Computed values

trigonal Hf₃S₃Te₂Se (P31m, trigonal) was studied in PBE+D3(BJ), where its mean atomic volume equals 24.6 A^3/atom.
Ruthenium on the niobium site (Ru(Nb)) in monoclinic VNbAs₂Cl₂ (P2/m, monoclinic) (1 in every 4 substituted) was studied in DFT-r2SCAN (remark: doubtful: it includes the strain energy of another functional's geometry), where its substitutional energy equals 2.55 eV.
rhombohedral Y₄Ti₃SnO₁₄ (R3̄m, rhombohedral) was studied in DFT-PBEsol (remark: doubtful), where its hole effective mass (harmonic mean over directions) equals 1.103 m_e.
Within DFT-r2SCAN, a (010) slab of orthorhombic silver sulphide (Ag₂S) (Cmcm, orthorhombic) (film 10.4 angstroms in thickness) is found to have a surface energy γ of 0.26 J/m2.
A neutral magnesium-on-zinc antisite (Mg(Zn)) (site 2 of 2) in monoclinic MgCdZn₄O₆ (P2/m, monoclinic) (24-site supercell) was studied in DFT-PBEsol, where its mean radial shift ⟨Δr⟩ of the defect's first neighbours (negative if inward) equals -0.019 angstrom and its maximum atomic displacement in the host lattice equals 0.026 angstrom.
Within DFT-PBEsol, aluminum on the tin site (Al(Sn)) in rhombohedral ordered Sn₀.₂₅Si₀.₇₅ (R3̄m, rhombohedral) (1 in every 8 substituted) is found to have a substitutional energy of -0.05 eV.
tetragonal tantalum tetratelluride (TaTe₄) (P4/mcc, tetragonal) was studied in DFT-PBE, where its VRH shear modulus G equals 19.88 GPa, its aggregate Young's modulus Y (VRH) equals 49.58 GPa, its elastic constant C11 equals 66.76 GPa, its elastic constant C12 equals 19.12 GPa, its elastic constant C13 equals 8.88 GPa and its elastic constant C33 equals 87.29 GPa.
trigonal BeGa₂Ti₃ (P3̄m1, trigonal) was studied in MACE-MPA-0 (machine-learned potential) (remark: doubtful: the cell and its end members may not have kept one structure), where its ΔE_mix vs. Pm3̄m BeTi and Pm3̄m GaTi equals -1.438 meV atom⁻¹.
Within PW91, the (101̄0) wurtzite beryllia surface (film 18.7 angstroms in thickness) (remark: doubtful: it includes the strain energy of another functional's geometry) is found to have a surface energy γ of 1.34 J/m2.
Within PBE+rVV10L, tetragonal HfCoNiSi₂ (I4̄m2, tetragonal) (remark: doubtful: it includes the strain energy of another functional's geometry) is found to have a formation energy from the elements of -0.75 eV/atom.
the (001) rocksalt scandium monoselenide surface (film 5.4 angstroms in thickness) was studied in DFT-PBEsol, where its workfunction equals 3.47 eV.
Within DFT-PBE, rhombohedral NaNdS₂ (R3̄m, rhombohedral) (remark: doubtful) is found to have a calculated bandgap energy of 0.39 eV.
Within DFT (LDA), a (010) slab of orthorhombic bismuth(III) selenide (Bi₂Se₃) (Pnma, orthorhombic) (film 4.1 angstroms in thickness) is found to have an ionization potential of 5.53 eV.
Within rVV10, germanium on the boron site (Ge(B)) in tetragonal ScBSe₃ (I4̄m2, tetragonal) ((001) biaxial strain ε∥ = -1.5% (ordered-cell indexing), 1 of 5 sublattice sites) (remark: doubtful: the average over energy may be far from the value at the Fermi level itself, and can even change the other way) is found to have an electronic density of states near the Fermi level (within about 0.4 eV) of 0.260 states/eV per atom.
the (110) diamond cubic tin surface (slab thickness 11.6 Å, H-passivated) was studied in DFT-PBE, where its conduction band minimum below the vacuum level equals 4.13 eV.
A nanosheet of rhombohedral ordered In₀.₅Ga₀.₅Se (R3m, rhombohedral) (2-layer) was studied in DFT-PBEsol (remark: doubtful), where its conduction band minimum below the vacuum level equals 4.82 eV.
Within DFT-PBE, Zr2SiGe (P21/m) is found to have a formation energy from the elements of -0.89 eV/atom.
A neutral antimony vacancy defect (Vac(Sb)) in cubic NaSb₂ (Fd3̄m, cubic) (48-site supercell) was studied in DFT-r2SCAN (remark: doubtful: the cell's symmetry or starting geometry may have kept it from a lower structure), where its mean radial shift ⟨Δr⟩ of the defect's first neighbours (negative if inward) equals -0.038 angstrom and its maximum atomic displacement in the host lattice equals 0.072 angstrom.
Within DFT (LDA), a neutral Li-on-Y antisite in Li2Y (Fd-3m) (24-atom cell) (remark: doubtful: the average over energy may be far from the value at the Fermi level itself, and can even change the other way) is found to have an electronic density of states near the Fermi level (within about 0.4 eV) of 0.955 states/eV per atom.
Within DFT-PBEsol, niobium on the tungsten site (Nb(W)) in cubic tungsten trisulphide (WS₃) (Pm3̄m, cubic) (1 in every 8 substituted) (remark: doubtful) is found to have a substitutional energy of -1.26 eV.
Within DFT-r2SCAN, the (110) orthorhombic PtSn₄ surface (Ccce, orthorhombic) (film 11.2 angstroms in thickness) is found to have a workfunction of 4.22 eV. As measured, PtSn4 (orthorhombic PtSn4, Ccce) has a work function of 4.7 eV (film, (010) face, photoemission secondary electron cut-off).
CoAg2Sn2 (P-6m2) was studied in DFT-PBEsol, where its electronic density of states near the Fermi level (within about 0.2 eV) equals 0.414 states/eV per atom, its VRH shear modulus G equals 46.86 GPa, its aggregate Young's modulus Y (VRH) equals 123.3 GPa, its elastic constant C11 equals 174.0 GPa, its elastic constant C12 equals 86.47 GPa and its elastic constant C13 equals 70.75 GPa.
Within DFT-PBEsol, Na2PdF4 (P21/c) is found to have a largest normal-mode wavenumber at the simulation cell's Brillouin-zone center of 522.5 cm⁻¹.
monoclinic Rb₂N₂O₃SeS₂ (Pm, monoclinic) was studied in DFT-PBEsol, where its me* equals 1.19 m_e.